DFT results

- Cu<sub>4</sub>BiP<sub>10</sub> (copper bismuth phosphide) (space group No. 160): r2SCAN average QTAIM charge of Cu 0.23 e, average QTAIM charge of Bi 0.60 e, average QTAIM charge of P -0.15 e
- NaTlReF<sub>6</sub> (sodium thallium rhenium fluoride) (space group No. 163): r2SCAN zz component of the Re electric-field-gradient tensor in its principal axis system 3.77 ×10²¹ V/m², η<sub>Q</sub>(Re) 0.00, magnitude of e²qQ/h at the Re site 177 MHz, highest pure quadrupole resonance frequency of rhenium 53.0 MHz, zz component of the F electric-field-gradient tensor in its principal axis system 10.6 ×10²¹ V/m², η<sub>Q</sub>(F) 0.13
- FeNi6Al3 (space group P21/m): r2SCAN local magnetic moment on Fe 3.09 μ_B
- C<sub>12</sub>H<sub>9</sub>BrN<sub>2</sub> (space group No. 2): r2SCAN+rVV10 volume per atom 10 A^3/atom; vs experiment: volume 10.86 Å³/atom (293 K, diffraction)
- K3U2VTe6 (space group C2/m): HSE06 calculated smallest valence-to-conduction band separation at the same k-point 0.62 eV
- K<sub>3</sub>TlIn<sub>2</sub>Br<sub>6</sub> (potassium thallium indium bromide) (space group No. 12): r2SCAN+rVV10 electron effective mass m<sub>n</sub>* (density of states) 0.45 mₑ, effective DOS N<sub>c</sub> (T = 300 K) 7.5e+18 cm^-3, gap to the next-higher conduction band 0.32 eV, hole mass 4.9 mₑ, hole density-of-states effective mass 6.5 mₑ, valence-band effective DOS at room temperature 4.2e+20 cm^-3
- Y<sub>8</sub>PdTe<sub>4</sub>Se<sub>3</sub> (space group No. 166): r2SCAN+rVV10 volume per atom 27 A^3/atom
- Fe2RhPt4Cu (space group P4mm): r2SCAN electronic DOS at the Fermi energy 0.57 per eV per atom
- MgRu4Sn3 (space group I4/mmm): r2SCAN average interband dielectric loss factor ε″ over the 800–2500 nm band 5.2
- Y<sub>2</sub>CoGaC (yttrium cobalt gallium carbide) (space group No. 123): r2SCAN electronic DOS at the Fermi energy 0.51 per eV per atom
- MnNbO<sub>3</sub> (manganese niobium oxide) (space group No. 2): r2SCAN+U elastic stiffness constant C<sub>45</sub> 6.6 GPa, elastic stiffness constant C<sub>46</sub> 2.8 GPa, elastic stiffness constant C<sub>56</sub> 6.5 GPa
- YSc3C2Te2 (space group P3m1): r2SCAN elastic stiffness constant C<sub>11</sub> 174 GPa, elastic stiffness constant C<sub>12</sub> 60.4 GPa, elastic stiffness constant C<sub>13</sub> 63.4 GPa, elastic stiffness constant C<sub>33</sub> 198 GPa, elastic stiffness constant C<sub>44</sub> 73.2 GPa, elastic stiffness constant C<sub>14</sub> -4.2 GPa